Calculated properties

orthorhombic CsPbLaF<sub>6</sub> in Cmcm, No. 63 | DFT (PBE) | volume 19.8 Å³/atom
Cr2TeSeI in Pnma | r2SCAN meta-GGA (remark: the magnetic order is undecided) | largest atomic moment 3.52 μB | magnetisation 0.54 T | lead of parallel spins over the best other order 0.5 meV per magnetic atom
orthorhombic K<sub>2</sub>ThO<sub>3</sub> in Immm, No. 71 | DFT (PBE) | density 5.37 g/cm³ | energy above competing phases 78 meV/atom | cohesive energy 5.41 eV/atom; vs measured: K2ThO3 (monoclinic, Li2TiO3 type, C2/c): density = 5.4 g/cm³ (experimental density)
Rb2NiCl6 in P63mc | r2SCAN+rVV10 | density 3.27 g/cm³ | energy above competing phases 18 meV/atom | cohesive energy 3.09 eV/atom
trigonal PaPtSi in P-3m1, No. 164 | r2SCAN meta-GGA | volume 19.8 Å³/atom
perovskite BaUS<sub>3</sub> | DFT (PBE) | largest atomic moment 1.84 μB | magnetisation 0.17 T | size of the spin polarisation at Fermi level 100 % | lead of parallel spins over the best other order 18 meV per magnetic atom
orthorhombic NiInF<sub>4</sub> in Amm2, No. 38 | r2SCAN+U | largest atomic moment 1.74 μB | magnetisation 0.00 T | lead of parallel spins over the best other order -29 meV per magnetic atom
trigonal PbTiMoO<sub>6</sub> in P3, No. 143 | r2SCAN meta-GGA | volume 13.9 Å³/atom
tetragonal CuFe<sub>2</sub>VS<sub>4</sub> in P-42m, No. 111 | r2SCAN meta-GGA | formation energy -0.72 eV/atom
cubic BaMnF<sub>3</sub> in Pm-3m, No. 221 | r2SCAN+U | density 4.80 g/cm³ | energy above competing phases 591 meV/atom | states at Fermi level 0.58 per eV per atom
orthorhombic OsSe<sub>2</sub> in Pnnm, No. 58 | HSE06+D3 | formation energy -0.40 eV/atom; vs measured: OsSe2 (Pa-3): formation enthalpy = -136 kJ/mol (powder, 298 K, torsion effusion decomposition pressures)
NaLi2P in Fm-3m | r2SCAN+rVV10 | formation energy -0.66 eV/atom
Cs2TiBi2 in Ibam | DFT (PBE) | formation energy -0.33 eV/atom
monoclinic CaIrO<sub>4</sub> in P2<sub>1</sub>/c, No. 14 | r2SCAN meta-GGA | largest atomic moment 0.86 μB | magnetisation 0.00 T | lead of parallel spins over the best other order -63 meV per magnetic atom
cubic Cr<sub>5</sub>VS<sub>8</sub> in F-43m, No. 216, transition: Curie | r2SCAN linear response, Monte Carlo | Curie temperature by linear response 604 K
La2CoPtO6 in R-3 | r2SCAN meta-GGA | calculated least direct gap 1.47 eV
monoclinic Fe<sub>2</sub>SiO<sub>4</sub>F in C2/c, No. 15 | PBE+U | density 3.79 g/cm³
tetragonal Ni<sub>2</sub>MnF<sub>6</sub> in P4<sub>2</sub>/mnm, No. 136 | a study of an altermagnet's splitting in HSE06 (with PBEsol's k-mesh correction) (remark: from a coarse k-mesh) | mean altermagnetic splitting in HSE06 0.060 eV
trigonal CaZnNH in P3m1, No. 156 | r2SCAN meta-GGA | calculated band gap 2.12 eV
trigonal Li<sub>2</sub>SiTeO<sub>6</sub> in P-31c, No. 163 | r2SCAN+rVV10 | formation energy -2.12 eV/atom
hexagonal BaIr<sub>2</sub>In<sub>9</sub> in P6/mmm, No. 191 | r2SCAN meta-GGA | bulk modulus 69 GPa
tetragonal Ba<sub>4</sub>Bi<sub>2</sub>O in I4mm, No. 107 | DFT (PBE) | net magnetic moment 0.00 μB/atom
rhombohedral LaAlH<sub>6</sub> in R-3m, No. 166 | HSE06 hybrid DFT | volume 9.6 Å³/atom
trigonal CaAgBr<sub>3</sub> in P-3m1, No. 164 | optB86b-vdW | calculated band gap 1.81 eV